## LaNi₂P₂ (I4/mmm), +1% biaxial strain in the (001) plane
HSEsol+SOC results
calculated bandgap energy: 0.00 eV
experiment: unstrained LaNi2P2 (I4/mmm): band gap 0 eV (metallic, no gap)

## CaBi2O6 (P-31m), +1% biaxial strain in the (0001) plane, other dimensions held
DSH results
calculated bandgap energy: 3.78 eV

## Cu3Au-type MnPd₃
revTPSS results
calculated bandgap energy: 0.00 eV

## NaMgVO₄ (Cmcm)
r2SCAN results
calculated bandgap energy: 3.99 eV

## GaB3Sb2As2 (Cm), -2% uniaxial strain along [010]
PBEsol results
calculated bandgap energy: 0.00 eV

## β-V2O5 (P21/m), +2.4% uniaxial strain along [100]
HSEsol results
calculated bandgap energy: 2.88 eV
experiment: unstrained V2O5 (orthorhombic, Pmmn): optical gap 2.2 eV (single crystal, optical absorption edge)

## Sn₄RuP₄ (P1)
HSE06 results
calculated bandgap energy: 1.34 eV

## Na₂SnGeBr₆ (R3)
PBEsol results
calculated bandgap energy: 1.69 eV